DFT results

* ScHf [#187]: DFT-r2SCAN volume per atom 23 Å^3/atom
* Cr2Mn3Ga [P-3m1]: DFT-r2SCAN volume per atom 14 Å^3/atom
* Ta4AlC3 MAX phase: DFT-r2SCAN volume per atom 13 Å^3/atom; vs observed: volume 12.64 Å³/atom (293 K, diffraction)